Computed values

PdPtSi (I-4m2, No. 119), neutral silicon-site vacancy (V_Si), relative to the pure elements, supercell of 24 atoms | DFT-r2SCAN | formation energy 1.99 eV
zirconium carbide, (001)-oriented film, slab thickness of about 9 Å | MS2 | calculated band gap 0.00 eV
beta-zirconium nitride chloride | PBE0@PBE | calculated largest E_g near the Fermi energy 3.676 eV | calculated E_gap (HOMO-LUMO) 3.676 eV; vs lab value: band gap 2.5 eV
SnGe4Si (Imm2, No. 44), (010) surface plane, 8.2 Å thick hydrogen-passivated film | DFT-HSE06 | conduction band minimum below the vacuum level 3.24 eV
Al4GaIn5P4As6 (Pm, No. 6) | DFT-r2SCAN (remark: doubtful: it includes the strain energy of another functional's geometry) | ΔH_f -0.49 eV/atom
Ga2Ge2O7 (C2/c, No. 15), (001) surface plane, film thickness 4.6 Å | SCAN | E_vac − E_VBM 7.25 eV
AlBN2 (P3m1), (11-20) surface, 5.7 Å film | DFT-r2SCAN | conduction band minimum below the vacuum level 2.47 eV
tungsten mononitride (P63mc, No. 186), substitutional boron on the nitrogen site (B_N), 1-in-18 replacement | DFT-PBEsol | N(E) within ~0.4 eV of E_F 0.565 states/eV per atom
PbTl (R-3m, No. 166), (11-20) surface plane, film thickness 10.3 Å | DFT (LDA) | calculated band gap 0.00 eV
HfTiN2 (P2/m), neutral N vacancy (site 2 of 4), 24-atom cell | DFT-PBEsol | mean radial displacement of the defect's first coordination shell (positive outward) 0.056 angstrom | maximum host-atom displacement 0.097 angstrom
GaAlO3 (R3c), (11-20) surface, 9.8 Å film | DFT-PBE | calculated lowest direct bandgap 2.269 eV; vs lab value: GaAlO3 (alloy, R-3c): band gap 6.45 eV (film, XPS energy-loss onset)
ordered Sn0.25Si0.75O2 (Cmmm, No. 65), neutral native oxygen interstitial (O_i), 24-atom simulation cell | DFT-r2SCAN | calculated largest E_g near the Fermi energy 4.429 eV | calculated E_gap (HOMO-LUMO) 4.429 eV
BiSbSTe2 (C2/m, No. 12) | MACE-MPA-0+D3(BJ) (machine-learned potential) | VRH shear modulus G 18.37 GPa | Young's modulus (Voigt–Reuss–Hill average) 46.43 GPa | Poisson's ratio from the Hill-averaged bulk and shear moduli 0.263
InGa2P3 (P3m1) | DFT-r2SCAN (remark: doubtful: it includes the strain energy of another functional's geometry) | ΔH_f -0.43 eV/atom
Cs2FI (P4/mbm, No. 127), substitutional selenium on the iodine site (Se_I), 1-in-8 replacement | SevenNet-l3i5 (machine-learned potential) | substitution energy 2.11 eV
Hf4CN (Cmmm) | SevenNet-0 (machine-learned potential) | ΔH_f -1.00 eV/atom
In3La (Pm-3m, No. 221), substitutional calcium on the lanthanum site (Ca_La), 1-in-8 replacement | DFT-PBE | length of lattice vector a 4.796 angstrom | average nearest-neighbor distance at the 12-coordinate dopant site 3.362 angstrom | change in cell volume per atom -0.291 %
ZnHgCd2Te4 (I-4, No. 82), substitutional bismuth on the mercury site (Bi_Hg), 1-in-4 replacement | PET-MAD-S 1.6 (machine-learned potential) | substitution energy 0.87 eV
In3AlB2P3Sb3 (P31m) | PET-OMat-S (machine-learned potential) | VRH shear modulus G 20.64 GPa | Young's modulus (Voigt–Reuss–Hill average) 55.83 GPa | highest Γ-point phonon frequency of the simulation cell 614.5 cm⁻¹ | enthalpy of mixing ΔH_mix from the P3m1 end members InAlPSb and InBPSb -14.33 meV atom⁻¹ | Poisson's ratio from the Hill-averaged bulk and shear moduli 0.352 | hardness (Vickers, empirical estimate) 3.117 GPa
AlYLiSi2 (Imm2, No. 44), (100) surface plane, film thickness 4.0 Å | DFT-PBE | avg. NN distance r_NN 2.564 angstrom | film thickness measured between the outermost atomic centers 3.010 angstrom | shortest nearest-neighbor distance 2.358 angstrom
NiPdGe2 (Pmn21, No. 31), (100) surface plane, film thickness 3.5 Å | DFT-PBEsol | workfunction 4.86 eV
Zn2PI (R3m, No. 160), isolated sheet, 3-layer stack | PBE+D3(BJ) | cleavage energy 0.34 J m-2
TaInS2 (P-6m2), (11-20) surface, 8.3 Å film | DFT-PBEsol (remark: doubtful: it includes the strain energy of another functional's geometry) | surface energy γ 1.34 J m-2
Zn2MgO3 (P3m1, No. 156), (11-20) surface plane, film thickness 4.8 Å | DFT (LDA) | E_vac − E_VBM 5.92 eV